Computed values

hexagonal Hf₃Sn (space group P6₃/mmc, no. 194) was studied in SCAN, where its calculated band-gap energy equals 0.00 eV.

Within r²SCAN+SOC, Cs3KAu2AsP (space group Pm) (+2% biaxial strain in the (001) plane, other dimensions held) is found to have a calculated band-gap energy of 1.05 eV.

rhombohedral perovskite lanthanum aluminate (+1.6% uniaxial strain along [0001], other dimensions held) was studied in PBEsol+D3, where its calculated band-gap energy equals 3.74 eV. Experimentally, unstrained LaAlO3 (perovskite, R-3c) has a band gap of 5.6 eV.

tetragonal MgScZr (space group I4mm, no. 107) was studied in HSE06 hybrid DFT, where its calculated band-gap energy equals 0.00 eV.

Within r2SCAN meta-GGA, triclinic HfTa₂Nb₂ (space group P1̄, no. 2) is found to have a calculated band-gap energy of 0.00 eV.

Within r²SCAN+rVV10, orthorhombic CBrN (space group Pmmn, no. 59) (at 2 GPa) is found to have a calculated band-gap energy of 4.90 eV.

tetragonal TiPt₆Pd (space group P4/mmm, no. 123) (+1% biaxial strain in the (001) plane) was studied in HSE06 hybrid DFT, where its calculated band-gap energy equals 0.00 eV.

Within vdW-DF3-opt1, alpha-zinc pyrovanadate (space group C2/c, no. 15) (+2.25% shear strain between [010] and [100]) is found to have a calculated band-gap energy of 2.45 eV.

monoclinic Y₂BiSbSe₆ (space group Pm, no. 6) was studied in HSE06 hybrid DFT, where its calculated band-gap energy equals 1.19 eV.

Within HSE06 hybrid DFT, rhombohedral Hg₄Se₃Te (space group R3m, no. 160) (+1.2% biaxial strain in the (11-20) plane) is found to have a calculated band-gap energy of 0.00 eV.

Within GW (G₀W₀@HSE06), tetragonal Rb₂NaLiSe₂ (space group P4̄m2, no. 115) (on the lattice of Rb2NaLiS2) is found to have a calculated band-gap energy of 4.64 eV.

tetragonal PdPb₂ (space group I4/mcm, no. 140) was studied in r²SCAN+SOC, where its calculated band-gap energy equals 0.00 eV. As measured, it has a band gap of 0 eV (C16, a metal, no gap).

hexagonal SrPdO₃ (space group P6₃22, no. 182) was studied in DD-RSH-CAM, where its calculated band-gap energy equals 5.00 eV.

cubic HfV₂ (on the lattice of TaV2) was studied in r²SCAN+rVV10, where its calculated band-gap energy equals 0.00 eV. Experimentally, unstrained HfV2 (C15 Laves (MgCu2 type), Fd-3m) has a band gap of 0 eV (a metal, no gap).

Within BEEF-vdW, monoclinic HfSiP₂ (space group Pm, no. 6) is found to have a calculated band-gap energy of 0.00 eV.

monoclinic HgTl₂PbCl₄ (space group C2/m, no. 12) was studied in DFT-LDA, where its calculated band-gap energy equals 1.31 eV.

tetragonal W₅Al (space group P4/mmm, no. 123) was studied in WC, where its calculated band-gap energy equals 0.00 eV.

tetragonal InAl₂N₃ (space group I4̄m2, no. 119) (-3% uniaxial strain along [110]) was studied in DD-r²SCANH, where its calculated band-gap energy equals 3.39 eV.

monoclinic lanthanum tantalate (space group C2/c, no. 15) was studied in HSE06 hybrid DFT, where its calculated band-gap energy equals 5.69 eV.

Within HSE12s, orthorhombic ZrInSn (space group Cmcm, no. 63) is found to have a calculated band-gap energy of 0.00 eV.

rhombohedral CdY₂SiO₆ (space group R3̄, no. 148) (on the lattice of CdLa2SiO6) was studied in DFT-LDA, where its calculated band-gap energy equals 2.99 eV.

Within mBJ, Cu4Zn2SiGeSe5S3 (space group P1) is found to have a calculated band-gap energy of 1.09 eV.

VInO2 (space group R-3m) was studied in HSE06 hybrid DFT (remark: doubtful), where its calculated band-gap energy equals 0.66 eV.

orthorhombic NbPd₃ (space group Fmmm, no. 69) was studied in HSEsol, where its calculated band-gap energy equals 0.00 eV.

monoclinic Ag₃Cd₂BiO₆ (space group C2/m, no. 12) (-3% biaxial strain in the (010) plane, other dimensions held) was studied in HSE12, where its calculated band-gap energy equals 1.41 eV.

Zr2InN (space group R3m) was studied in DFT (PBEsol), where its calculated band-gap energy equals 0.00 eV.

Within r2SCAN meta-GGA, monoclinic W₂AlGaS₈ (space group Cm, no. 8) (+2.25% shear strain between [010] and [100]) (remark: doubtful: the gap is so narrow that the bands may be crossed or inverted) is found to have a calculated band-gap energy of 0.12 eV.

tetragonal Sc₂AgZn (space group P4/mmm, no. 123) was studied in HSEsol, where its calculated band-gap energy equals 0.00 eV.

monoclinic BaMgB₂O₅ (space group C2, no. 5) was studied in HSE12s, where its calculated band-gap energy equals 6.45 eV.

orthorhombic Mg₃ZnO₄ (space group Pmmm, no. 47) (+2.4% biaxial strain in the (001) plane) was studied in r²SCANh, where its calculated band-gap energy equals 4.49 eV.

Within r²SCAN0, ε-indium sulfide is found to have a calculated band-gap energy of 2.41 eV. Experiment gives In2S3 (beta, tetragonal, I41/amd) a band gap of 2.0 eV (single crystal, optical absorption).

orthorhombic AgCuAu₂ (space group Pmm2, no. 25) was studied in HSE06 hybrid DFT, where its calculated band-gap energy equals 0.00 eV.